DFT results

Al3In2PAs4 (I-4m2), [001], [100] shear strain component = +2.4% by PBEsol (remark: doubtful) → static permittivity 13.4
GaAgS2 (C2/m) by PBEsol (remark: doubtful: it relaxed to a cell whose proportions differ from the given one's by over 8%) → static permittivity 13.3; vs experiment: GaAgS2 (I-42d): static permittivity = 8.41 (average over crystal directions)
NaLi2AgI4 (I-42m), -4.5% uniaxial strain along [110] by r2SCAN → static permittivity 5.0
TaLi2NaSSe3 (Cm) by PBEsol → static permittivity 4.0